DFT results

RPBE, under hydrostatic pressure gives scheelite-type BaMoO4 [I4_1/a] a bulk modulus of 46 GPa. Experimentally, it has a bulk modulus of 56 GPa (scheelite, high-pressure synchrotron powder X-ray diffraction). SCAN predicts that YbAs [Fm-3m] has a bulk modulus of 66 GPa. Experiment gives it a bulk modulus of 85 GPa (295 K, synchrotron powder X-ray diffraction under pressure). r²SCAN predicts that Bi2Ga4O9 [Pbam] has a bulk modulus of 104 GPa. Experiment gives it a bulk modulus of 102 GPa (synchrotron powder XRD in diamond anvil cell). BEEF-vdW gives ferroelectric NaNO2 a bulk modulus of 27 GPa. When it is measured, the bulk modulus is 21.9 GPa (single crystal, diamond-anvil single-crystal XRD). rVV10 gives cubic diamond (C) a bulk modulus of 426 GPa. When C (Fd-3m) is measured, the bulk modulus is 442 GPa (diamond). HSE predicts that cubic TlMnCl3 has a bulk modulus of 35 GPa. vdW-DF-cx predicts that CoP [Pnma] has a bulk modulus of 210 GPa. r2SCAN+U, Reuss's bound at 300 K gives orthorhombic YTiO3 a bulk modulus of 175 GPa. In the lab, YTiO3 (Pnma) shows a bulk modulus of 163 GPa (GdFeO3-type perovskite, isothermal, from high-pressure compression). optB88-vdW gives Re2P [Pnma] a bulk modulus of 289 GPa. In the lab, it shows a bulk modulus of 304 GPa (powder). B3LYP predicts that B1 AgBr has a bulk modulus of 33 GPa. In experiments on it, the bulk modulus is 40.8 GPa (single crystal, 298 K, from single-crystal elastic constants). rVV10 predicts that GGG (Gd3Ga5O12) has a bulk modulus of 154 GPa. Measurements on Gd3Ga5O12 (Ia-3d) find a bulk modulus of 169 GPa (X-ray diffraction in a diamond-anvil cell to 10.2 GPa). revPBE gives B1 RbBr a bulk modulus of 9 GPa. Measurements on it find a bulk modulus of 13.7 GPa (295 K, average of room-temperature measurements in Landolt-Börnstein).